Computed values

r²SCAN gives Zn$_4$Pt$_4$Ca$_3$ [Immm, #71] a reflectance (450 nm) of 55 %, a reflectance (550 nm) of 53 %, a reflectance (633 nm) of 59 % and a reflectance (650 nm) of 60 %. r2SCAN+U gives ZnNi₃B₄O₁₀ [P1] an electron density of states mass of 15 m_e, an effective density of conduction states at 300 K of 1.5e+21 per cm³, a distance to the next conduction band of its spin of 0.01 eV, a hole mass of 22 m_e, a hole density of states mass of 16 m_e and an effective density of valence states at 300 K of 1.5e+21 per cm³. r²SCAN predicts that Gd6C3Cl5 [C2/m] has a states at the Fermi level per eV per atom of its element (Gd 5d) of 0.21, a states at the Fermi level per eV per atom of its element (Gd 4f) of 0.005, a states at the Fermi level per eV per atom of its element (C 2p) of 0.028 and a states at the Fermi level per eV per atom of its element (Cl 3p) of 0.010. r2SCAN+rVV10 shifted to the HSE06 gap predicts that C$_{13}$H$_{18}$N$_2$O$_6$ [P$\bar{1}$, #2] has a refractive index at 589 nm (at 35° from c) of 1.55, a refractive index at 589 nm (at 21° from a) of 1.79 and a refractive index at 589 nm (at 33° from b) of 1.91. r²SCAN gives Ca3PdIn3Sn2 [P-62m] an absorption of a small sphere in water (400 to 700 nm) of 17 μm²/μm³ and an absorption of a small sphere in water (700 to 1350 nm) of 4.3 μm²/μm³. r²SCAN predicts that tetragonal double perovskite strontium zinc tungstate has a volume of 12.5 Å³/atom. Experimentally, Sr2ZnWO6 (Fm-3m) has a volume of 12.59 Å³/atom (diffraction). r²SCAN predicts that GaNb$_5$Ge$_2$ [I4/mcm, #140] has a theoretical band gap of 0.00 eV. r²SCAN gives CeMgPd5P2 [P4/mmm] an electrons per atom (filled shells, P 3p) of 3.5 and a band centre from the Fermi level (filled shells, P 3p) of -4.87 eV. r²SCAN gives BaCuIn2 [Cmcm] a quadrupole coupling size (Cu) of 9.55 MHz, a highest NQR line (Cu) of 5.04 MHz, a field gradient Vzz (In) of 6.54 ×10²¹ V/m², a field gradient's asymmetry (In) of 0.92, a quadrupole coupling size (In) of 122 MHz and a highest NQR line (In) of 18.9 MHz. HSE gives zinc-blende GaSb [F-43m] a theoretical band gap of 0.87 eV. In the lab, it shows a band gap of 0.67 eV. r²SCAN gives PbAg$_2$GeF$_8$ [P2/m, #10] an electron density of states mass of 0.88 m_e, an effective density of conduction states at 300 K of 2.1e+19 per cm³, a distance to the next conduction band of 2.08 eV, a hole mass of 10 m_e, a hole density of states mass of 10 m_e and an effective density of valence states at 300 K of 8.4e+20 per cm³. r2SCAN shifted to the HSE06 gap gives OsNa$_3$H$_7$ [P4$_2$/mnm, #136] a refractive index at long wavelengths of 1.81, an electronic permittivity of 3.26, a refractive index at 589 nm of 1.85, a birefringence at long wavelengths of 0.003, a birefringence at 589 nm of 0.002 and a Abbe number of 29. r²SCAN predicts that SrY2Si2S8 [Cc] has an elastic constant (C44) of 8.6 GPa, an elastic constant (C55) of 12.8 GPa, an elastic constant (C66) of 14.9 GPa, an elastic constant (C15) of 2.7 GPa, an elastic constant (C25) of 2.0 GPa and an elastic constant (C35) of -1.7 GPa. r²SCAN predicts that Zn$_2$FeZr$_6$ [P$\bar{6}$2m, #189] has an interband ε2 (0.5 eV) of 96, an interband ε2 (0.75 eV) of 62, an interband ε2 (1 eV) of 42, an interband ε2 (1.25 eV) of 29, an interband ε2 (1.5 eV) of 25 and an interband ε2 (2 eV) of 21. r2SCAN+U gives CuCr2WO8 [Cmmm] a field gradient Vzz (Cu) of -22.7 ×10²¹ V/m², a field gradient's asymmetry (Cu) of 0.12, a quadrupole coupling size (Cu) of 121 MHz, a highest NQR line (Cu) of 60.4 MHz, a field gradient Vzz (Cr) of 5.04 ×10²¹ V/m² and a field gradient's asymmetry (Cr) of 0.70. r²SCAN predicts that GaAu$_6$Ba$_2$ [P$\bar{3}$m1, #164] has a mean Bader basin volume (Ba) of 23.8 Å³, a mean Bader basin volume (Au) of 24.7 Å³ and a mean Bader basin volume (Ga) of 15.6 Å³.